Computed values

* GaAlO$_{3}$ (R3), Si replacing Al (site 2 of 2), 1 of 8 replaced: DFT (LDA) calculated widest gap in the density of states around E$_{F}$ 3.481 eV, calculated occupied-unoccupied gap 0.000 eV; vs measured: GaAlO3 (alloy, R-3c): band gap 6.45 eV (film, XPS energy-loss onset)
* ScInGaN$_{3}$ (P3m1), Zn replacing Ga, 1 of 4 replaced: DFT-PBEsol calculated widest gap in the density of states around E$_{F}$ 1.416 eV, calculated occupied-unoccupied gap 0.000 eV
* Si$_{2}$CO$_{2}$, two-dimensional (2D) nanosheet: hybrid DFT (HSE06) calculated widest gap in the density of states around E$_{F}$ 4.053 eV, calculated occupied-unoccupied gap 4.053 eV
* C (Fd-3m), neutral F interstitial, 54-atom cell: GFN1-xTB (tight binding) calculated widest gap in the density of states around E$_{F}$ 3.785 eV, calculated occupied-unoccupied gap 0.000 eV; vs measured: C (diamond, Fd-3m): band gap 5.47 eV (undoped)
* double perovskite Cs$_{2}$AgInF$_{6}$, O replacing F, 16.7% O doping: PW91 calculated widest gap in the density of states around E$_{F}$ 1.669 eV, calculated occupied-unoccupied gap 0.000 eV
* Al6PAs4Sb (P3m1): HSE06@PBE calculated widest gap in the density of states around E$_{F}$ 1.107 eV, calculated occupied-unoccupied gap 1.107 eV
* NaMgAs (P4/nmm): r2SCANh calculated widest gap in the density of states around E$_{F}$ 2.112 eV, calculated occupied-unoccupied gap 2.112 eV
* Li6Cl5Br (P2/m), neutral Li vacancy (site 4 of 4), 24-atom cell: WC calculated widest gap in the density of states around E$_{F}$ 5.925 eV, calculated occupied-unoccupied gap 0.000 eV
* wurtzite boron monophosphide, neutral interstitial H atom, 72-atom supercell: DFT (LDA) calculated widest gap in the density of states around E$_{F}$ 0.286 eV; vs measured: undoped BP (phase not stated): band gap 2.1 eV (approximate value)
* ordered W$_{0.25}$Mo$_{0.75}$Se$_{2}$ (P$\bar{6}$m2), neutral Se-site vacancy (site 3 of 4), 36-atom supercell: rev-vdW-DF2 calculated widest gap in the density of states around E$_{F}$ 0.288 eV, calculated occupied-unoccupied gap 0.288 eV
* ordered In$_{0.5}$Ga$_{0.5}$AlO$_{3}$ (Cm): r2SCAN0 calculated widest gap in the density of states around E$_{F}$ 5.364 eV, calculated occupied-unoccupied gap 5.364 eV
* Mg$_{2}$CdZn$_{3}$Te$_{6}$ (P3m1): revPBE calculated widest gap in the density of states around E$_{F}$ 1.391 eV, calculated occupied-unoccupied gap 1.391 eV